First-principles data

According to SevenNet-0+D3(BJ) (machine-learned potential), In2Ga6Se5S3 (space group P3m1) (-0.8% axial strain in the [11-20] direction) has a V/N of 24.7 Å3/atom.

According to GFN1-xTB (tight binding), SnGe6Si (space group P3m1) has a V/N of 25.0 Å3/atom.

At the PBEsol level, GaYN2 (space group R3m) shows a V/N of 14.6 Å3/atom.

According to PET-MAD-S 1.6 (machine-learned potential), RhPd (space group R-3m) (+1.5% biaxial strain parallel to (0001)) has a V/N of 14.6 Å3/atom.

At the revPBE level, K2TaNbO6 (space group Amm2) shows a V/N of 21.0 Å3/atom.

At the PET-OMat-S (machine-learned potential) level, Co3Ag2Cu (space group P3m1) shows a V/N of 13.5 Å3/atom.

According to PBEsol, AlTiNbO6 (space group P4_2nm) has a V/N of 10.3 Å3/atom.

At the LDA level, MgZnSe2 (space group P3m1) shows a V/N of 23.8 Å3/atom.

According to PBE, GaAlN2 (space group P3m1) (+0.5% biaxial strain parallel to (0001)) has a V/N of 11.3 Å3/atom.

At the r2SCAN level, CsCl-type ruthenium monosilicide (space group Pm-3m) (+2% biaxial strain parallel to (001)) shows a V/N of 12.8 Å3/atom.

At the PBE level, delta3-molybdenum mononitride shows a V/N of 10.1 Å3/atom. In the lab, it shows a volume of 10.01 Å³/atom (diffraction).

According to PBE, AuIn2 (space group Fm-3m) has a V/N of 24.9 Å3/atom. As measured, it has a volume of 22.91 Å³/atom (diffraction).

At the MEAM (force field) level, MnFe2Ni9 (space group P4/mmm) (-0.8% biaxial strain parallel to (001)) shows a V/N of 11.2 Å3/atom.

According to rSCAN, manganese(III) sulfide (space group R-3c) (remark: not the ground state; doubtful) has a V/N of 18.0 Å3/atom.

At the SevenNet-l3i5 (machine-learned potential) level, BAl2Sb2As (space group P3m1) shows a V/N of 24.0 Å3/atom.

At the PBE level, Ti3W3Al2C4 (space group P3m1) shows a V/N of 12.5 Å3/atom.